With hybrid DFT (HSE06), we obtain for CdN2Si (Pna21) a largest principal value of the lattice thermal conductivity tensor at room temperature (HSE06, phonon BTE) of 30.16 W/mK.

With DFT (r2SCAN), we obtain for the (2 1 0) surface of magnesium ruthenium antimonide (MgRu2Sb) (Fm-3m) an electron work function of 4.05 eV.

With DFT (r2SCAN), we obtain for MgCd3Se4 (P-43m) an ε_elec from r2SCAN of 5.74.

With Boltzmann equation in r²SCAN, we obtain for zincblende MgTe (temperature: 300) a direction-averaged lattice contribution to the thermal conductivity at room temperature from Boltzmann transport theory at the r2SCAN level of 18.08 W/mK, a minimum over directions of the r2SCAN lattice thermal conductivity (LTC) at room temperature of 18.08 W/mK, a highest-to-lowest directional ratio of lattice thermal conductivity κl at room temperature obtained by solving the BTE with r2SCAN force constants of 1.00, an average frequency-normalised phonon linewidth at room temperature (Boltzmann transport, r2SCAN) of 0.78 % and a relative coherence contribution to the lattice thermal conductivity at room temperature (BTE, r2SCAN) of 0.64 %.

Calculations on ScTi4N6 (C2/m) (double counting: following, bands: r2scan, kelvin: 600, wavelength: 5000) with r²SCAN+DMFT at 600 K with no U on the anions, paramagnetic, from the conductivity under 0.5 eV yield a plasma energy from the DMFT conductivity integrated up to 0.5 eV of 3.53 eV.

With DFT (r2SCAN), we obtain for CIn2Te (I-42d) a heat of formation of 0.20 eV/atom.

With Meep, on r²SCAN, we obtain for intermetallic TiCoGa (P-62m) a WGP extinction ratio at 248 nm of 26.3 dB and a TM transmittance of the wire-grid polarizer at 248 nm of 47 %.

With hybrid DFT (HSE06), we obtain for manganese scandium gallium sulfide (MnScGaS4) (Pnma) a computed smallest direct gap of 2.26 eV and a computed band gap with SOC of 2.25 eV.

Calculations on tantalum telluride (TaTe5) (Cmcm) with rev-vdW-DF2 yield a mass per unit volume of 7.37 g/cm3, an E_compound − E_competing phases of 62 meV/atom and a total density of states (TDOS) at EF of 0.51 per eV per atom.

With derived from AMSET without the carriers' screening of phonons (r²SCAN's bands fitted to HSE06's, with spin-orbit coupling), and from the phonons' Boltzmann equation (r²SCAN+rVV10), we obtain for GeSiS4 (I-4) a dimensionless figure of merit at 900 K, optimized over hole concentration, with the phonon thermal conductivity scaled from 300 K of 0.24.

Calculations on Na5Ca2 (R-3m) with r²SCAN, from the Fermi surface yield a directionally averaged Drude plasma energy of 4.38 eV.

Calculations on cubic BaZrO3 (Pm-3m) with hybrid DFT (HSE06) yield a computed smallest direct gap of 4.97 eV. Measurements on it find a smallest direct gap of 4.89 eV (cubic perovskite, UV-visible transmittance).

With r²SCAN+U, we obtain for orthorhombic CuNb2O6 a computed EP at the smallest direct gap of 0.02 eV, a computed optical absorption edge minus bandgap of 0.09 eV, a refractive-index anisotropy at 589 nm of 0.105 and a real part of the complex refractive index at 589 nm of 2.57.

With DFT (r2SCAN), we obtain for La5LiN10OSi4 (P1) a bulk elastic modulus of 143 GPa.

With r²SCAN, from the optical spectrum, we obtain for copper magnesium oxide (CuMg4O5) (I4/mmm) a Drude plasma frequency of 2.18 eV.

With DFT (r2SCAN), we obtain for vanadium germanide (V5Ge3) (P63/mcm) a mean atomic volume of 14.3 Å³/atom. As measured, it has a volume of 14.23 Å³/atom (diffraction).

Calculations on HgInGa3As4S (R3m) with r²SCAN+rVV10 yield a mass per unit volume of 5.88 g/cm3, an E_compound − E_competing phases of 41 meV/atom and a crystal binding energy relative to isolated atoms of 3.16 eV/atom.

With PET-MAD, anharmonic (SCPH), on a structure that the potential relaxed and DFT didn't, we obtain for intermetallic Sc3IrAg2 (P-3m1) (temperature: 300) a minimum static SCPH frequency in the supercell at room temperature with a machine-learning interatomic potential of 30 cm⁻¹, a lowest static phonon frequency among unit-cell-doubling modes at room temperature from SCPH using a machine-learning interatomic potential of 53 cm⁻¹, an anharmonicity score σ^A with quantum zero-point fluctuations at room temperature from SCPH using an MLIP of 0.24, a vibrational free energy F_vib at room temperature (SCPH, ML potential) of -40.1 meV/atom, a lowest temperature of dynamical stability from SCPH with an MLIP of 0.0 K and an anharmonicity measure σ^A at room temperature without zero-point motion (SCPH, machine-learned potential) of 0.24.

Calculations on Zn2VO4 (P4122) with harmonic phonons (r²SCAN, with PBEsol+U's Born charges) yield a r2SCAN frequency of the lowest optical mode at Γ (negative values denote imaginary frequencies) of 24 cm⁻¹, a highest optical phonon frequency at the Gamma point calculated with r2SCAN without LO/TO splitting of 709 cm⁻¹, an ω_min at cell-doubling q-points (r2SCAN, negative if imaginary) of 70 cm⁻¹, a largest-magnitude imaginary frequency in the r2SCAN phonon spectrum (shown as negative, 0 if none) of 0 cm⁻¹, a highest phonon frequency calculated with r2SCAN of 711 cm⁻¹ and an average phonon frequency (r2SCAN) of 338 cm⁻¹.

Calculations on calcium zirconium nitride (Ca2ZrN2) (P-3m1) with DFT (r2SCAN) yield a product λ⟨ω²⟩ of EPC constant and mean square phonon frequency in r2SCAN, with any SOC correction of 401 meV² and a logarithmic average phonon frequency ω_log in r2SCAN, including any spin-orbit correction of 32.6 meV.

With hybrid DFT (HSE06), we obtain for ordered In0.5Ga0.5AlO3 (C2/c) a computed smallest direct gap of 3.56 eV, a computed band gap with SOC of 3.56 eV, a mass per unit volume of 4.79 g/cm3 and an E_compound − E_competing phases of 98 meV/atom.

Calculations on LaO6SbSn (P312) with DFT (r2SCAN) yield a lattice contribution to the thermal conductivity along a at room temperature (Boltzmann transport, r2SCAN functional) of 9.41 W/mK, a lattice thermal cond. κ_latt ∥ b (T = 300 K, r2SCAN, Boltzmann eq.) of 9.41 W/mK, a phonon thermal conductivity along the c axis at room temperature from r2SCAN Boltzmann transport calculations of 6.40 W/mK, a mean free path above which phonons carry half of the heat at room temperature (Boltzmann transport, r²SCAN) of 31.4 nm, a r2SCAN-BTE orientationally averaged lattice thermal conductivity at room temperature in the isotopically pure limit of 8.46 W/mK and a Γ_4ph/Γ_total of heat-carrying phonons at room temperature (r2SCAN, BTE) of 4.1 %.

Calculations on intermetallic CaNi4Cu8 (I4/mmm) with DFT (r2SCAN) yield a mean atomic volume of 12.5 Å³/atom.

With hybrid DFT (HSE06), we obtain for trirutile MgO6Sb2 (elements: metals) a lowest antisite pair formation energy of 2.40 eV.

Calculations on Mn3O6Te (R-3) with r²SCAN+U yield a mean atomic volume of 12.2 Å³/atom. Measurements on it find a volume of 12.11 Å³/atom (293 K, diffraction).

Calculations on the (1 1 -2) surface of tantalum oxide (Ta6O) (C2/m) with DFT (r2SCAN) yield a surface energy σ of 2.69 J/m2.

Calculations on monazite-type CrO4Sr with DFT (r2SCAN) yield a lattice thermal conductivity along the most conductive direction at room temperature (BTE, r2SCAN) of 1.63 W/mK.

Calculations on scandium zirconium nitride (Sc2ZrN3) (Immm) with anisotropic Eliashberg theory in PBEsol yield an anisotropic Eliashberg Tc of 0.2 K.

Calculations on LiCdGe (P-6m2) with DFT (r2SCAN) yield a heat of formation of -0.22 eV/atom.

With DFT (r2SCAN), we obtain for intermetallic Ni14AlSn (P4/mmm) a modulus of rigidity of 92 GPa and an elastic modulus of 240 GPa.

Calculations on actinium germanide (AcGe3) (P63/mmc) with DFT (r2SCAN) yield a bulk elastic modulus of 66 GPa.

Calculations on BaZnO2 (P3121) with DFT (r2SCAN) yield a lattice contribution to the thermal conductivity along a at room temperature (Boltzmann transport, r2SCAN functional) of 2.72 W/mK, a lattice thermal cond. κ_latt ∥ b (T = 300 K, r2SCAN, Boltzmann eq.) of 2.72 W/mK, a phonon thermal conductivity along the c axis at room temperature from r2SCAN Boltzmann transport calculations of 3.15 W/mK, a mean free path above which phonons carry half of the heat at room temperature (Boltzmann transport, r²SCAN) of 41.9 nm, a r2SCAN-BTE orientationally averaged lattice thermal conductivity at room temperature in the isotopically pure limit of 2.88 W/mK and a Γ_4ph/Γ_total of heat-carrying phonons at room temperature (r2SCAN, BTE) of 10.2 %.